crystal & symmetry & case & theory & remark & result & measured \\
\hline
monoclinic Ga5Al7 & C2/m & - & HSE12s & - & N(E) within ~0.4 eV of EF 0.344 states/eV per atom & - \\
UMn4P2 & P42/mnm & (100) surface, 3.5 Å film & PBEsol & doubtful & surface energy per unit area 2.70 J/m2 & - \\
monoclinic Ni2Fe2Co2Pd & Pm & - & HSE06 & - & magnetic moment per atom 1.72 Bohr magnetons per atom & - \\
Cd2CuP2O8 & P-1 & - & PBEsol & - & atomic volume 12.6 A^3/atom & volume = 12.51 Å³/atom (295 K, diffraction) \\
rhombohedral IrNiSi4 & R-3m & Sb substituting for Si (4-fold site), 1 in 16 & r2SCAN+SOC & - & N(E) within ~0.4 eV of EF 0.231 states/eV per atom & - \\
tetragonal ZrNbCu2Si4 & P4mm & - & r2SCAN & - & a-axis length 3.623 angstrom; cell parameter along the c axis 8.956 angstrom & - \\
orthorhombic TiHf6Zr2 & Amm2 & - & r2SCAN & - & heat of formation 0.05 eV atom⁻¹ & - \\
cubic Ra2CaPtO6 & Fm-3m & N substituting for O, 1 in 24 & r2SCAN & - & substitutional energy 4.03 eV & - \\
NiAs-type TiSe & - & Hf substituting for Ti, 1 in 18 & r2SCAN & - & a-axis length 3.431 angstrom; cell parameter along the c axis 6.782 angstrom; mean dopant–neighbour distance over the 6 closest atoms 2.653 angstrom; volumetric strain based on volume per atom 0.791 % & - \\
orthorhombic Cd3Se2Te(010) surface & Imm2 & 6.6 Å film & bond-order (force field) & - & surface energy per unit area 0.71 J/m2 & - \\
monoclinic La2Ag3Cu2 & C2/m & In substituting for Ag (11-fold site), 1 in 12 & PBEsol & - & N(E) within ~0.4 eV of EF 0.599 states/eV per atom & - \\
CsKNiCl5 & Imm2 & - & SevenNet-l3i5+D3(BJ) (machine-learned potential) & - & atomic volume 29.9 A^3/atom & - \\
HfNbTi2O8 & C222 & neutral O vacancy (next to 1 Hf and 2 Ti), 36-atom cell & PBEsol & - & N(E) within ~0.4 eV of EF 0.544 states/eV per atom; near-EF spin polarization 7.50 %; net magnetic moment of the simulation cell (spin only) 0.536 μB; maximum local spin moment 0.090 μB & - \\
Cs2GeBr6 & Fm-3m & (110) surface, 7.5 Å film & r2SCAN & - & E_vac − E_VBM 6.68 eV & - \\
orthorhombic Rb2KOCl(100) surface & Cmcm & 8.2 Å film & HSE03 & - & computed band-gap energy 1.02 eV & - \\
NbBr2I2 & Immm & Se substituting for I (site 1 of 2), 1 in 16 & r2SCAN+rVV10 & - & net magnetic moment of the simulation cell (spin only) 1 μB; maximum local spin moment 0.362 μB & - \\
CaMg2N2 & P-3m1 & P substituting for N, 1 in 18 & r2SCAN & - & a-axis length 3.571 angstrom; cell parameter along the c axis 6.130 angstrom; mean dopant–neighbour distance over the 4 closest atoms 2.426 angstrom; volumetric strain based on volume per atom 3.517 % & - \\
orthorhombic Ba2MgAg3Sn4 & C222 & - & r2SCAN & - & a-axis length 6.716 angstrom; unit-cell parameter b 6.735 angstrom; cell parameter along the c axis 12.07 angstrom & - \\
Au3Sb & Pmmn & - & PET-OMat-S (machine-learned potential) & - & atomic volume 20.3 A^3/atom & - \\
α-GeTe & R3m & Ti substituting for Ge, 1 in 16 & TM & doubtful: it includes the strain energy of another functional's geometry & substitutional energy -0.41 eV & - \\
monoclinic ScCoTiSi2(010) surface & C2/m & 7.7 Å film & PBEsol & - & electron work function 4.31 eV & - \\
tetragonal Y3VPd12 & P4/mmm & neutral Y vacancy (site 2 of 2), 32-atom cell, from the pure elements & MACE-MPA-0 (machine-learned potential) & - & ΔEf 4.77 eV & - \\
hexagonal Ti2CuAl3(10-10) surface & P6_3/mmc & 13.3 Å film & EAM (force field) & - & surface energy per unit area 1.08 J/m2 & - \\
tetragonal LaRh2P2 & P4/nmm & neutral La vacancy, 40-atom cell, from the pure elements & SevenNet-0 (machine-learned potential) & - & ΔEf 3.55 eV & - \\
tetragonal TiCu2Al & P4mm & Hf substituting for Ti (site 2 of 3), 1 in 12 & r2SCAN+SOC & doubtful: it includes the strain energy of another functional's geometry & substitutional energy 0.12 eV & - \\
orthorhombic Mo12IrNiAl2 & Pmm2 & neutral interstitial N atom, 32-atom cell & LDA & - & N(E) within ~0.4 eV of EF 0.742 states/eV per atom & - \\
orthorhombic ordered Cd0.5Zn0.5O(010) surface & Cmc2_1 & 6.3 Å film & r2SCAN & - & electron affinity χ 4.97 eV & - \\
Ag2GeS2Te & Imm2 & - & HISS & - & electron effective mass m* 0.17 m₀ & - \\
orthorhombic ScOCl & Pmmn & - & LDA & - & electron effective mass m* 1.68 m₀ & - \\
monoclinic NbMo5 & C2/m & neutral Mo vacancy (site 3 of 3), 36-atom cell, Nb-rich & r2SCAN & - & ΔEf 3.66 eV & - \\
orthorhombic BaCaSn & Pnma & - & HSE06 & - & atomic volume 38.4 A^3/atom & - \\
Zn4Si3GeO12 & P-1 & - & PBEsol & - & hole effective mass (harmonic mean over directions) 2.194 m₀; isotropic shear modulus μ (Hill approximation) 134.6 GPa; E_Hill 342.5 GPa; max. Γ phonon freq. (computed cell) 793.1 1/cm; mixing enthalpy with respect to Pnma ZnGeO3 and Pnma ZnSiO3 5.565 meV atom⁻¹; Poisson's ratio (Hill) 0.272 & - \\